Calculated properties

At the G₀W₀@HSE06 level, Cd12Ge17B8O58 (P-4) (on the r2SCAN structure) shows a calculated band gap of 5.0 eV. Experimentally, Cd12Ge17B8O58 (phase not stated) has a band gap of 4.27 eV (powder).

According to G₀W₀@HSE06, potassium nonahydridorhenate (K2ReH9) (P-62m) (on the r2SCAN structure) has a calculated band gap of 8.1 eV.

According to DFT (LDA), tarapacaite (potassium chromate) has a calculated band gap of 3.0 eV.

According to B3LYP, half-Heusler LiCdP (F-43m) has a calculated band gap of 1.5 eV. Experiment gives it a band gap of 1.3 eV (half-Heusler).

According to B3LYP, tetrapotassium hexaniobate (K4Nb6O17) (Pna2_1) has a calculated band gap of 4.6 eV. Experiment gives K4Nb6O17 (Pna21) a band gap of 3.4 eV (layered structure).

According to r2SCAN0, stephanite (Ag5SbS4) (on the r2SCAN structure) has a calculated band gap of 2.5 eV. When it is measured, the band gap is 1.62 eV (stephanite, powder, diffuse reflectance spectroscopy).

At the HSE06+D3 level, Cu3SbSe3 (Pnma) shows a calculated band gap of 1.4 eV. Experiment gives Cu3SbSe3 (Pnma) an optical gap of 0.95 eV (roughly, from a Tauc plot for an indirect gap, at room temperature, by optical absorption, on a powder).

At the revPBE+D3 level, Ag2PdO2 (Immm) shows a calculated band gap of 0.1 eV.

According to CAM-B3LYP, Bi3(TeO6)(BO3) (P63) (on the r2SCAN structure) has a calculated band gap of 6.9 eV.

According to optB86b-vdW, β-magnesium molybdate has a calculated band gap of 3.7 eV. When MgMoO4 (C2/m) is measured, the optical gap is 4.97 eV (the energy at which the edge's Urbach tails converge, from 100 to 500 K, by optical absorption, on a single crystal).

At the PBE0 level, strontium gallate (SrGa2O4) (P2_1/c) shows a calculated band gap of 5.7 eV. Experiment gives SrGa2O4 (phase not stated) an optical gap of 4.7 eV (optical absorption).

At the HSEsol level, HgCdSBr (Cmmm) shows a calculated band gap of 0.0 eV. Experimentally, HgCdSBr (orthorhombic) has a band gap of 2.41 eV.

At the SCAN level, HfPtSn (F-43m) shows a calculated band gap of 1.2 eV.

According to HSEsol, EuF2 (Fm-3m) has a calculated band gap of 2.4 eV.

At the AM05 level, palladium iodate (Pd(IO3)2) (Pbca) shows a calculated band gap of 1.2 eV.

According to LC-ωPBE, DyNiSb (F-43m) (on the r2SCAN structure) (remark: 4f levels left out) has a calculated band gap of 4.0 eV. As measured, DyNiSb (F-43m) has a band gap of 0.13 eV (quoted experiment).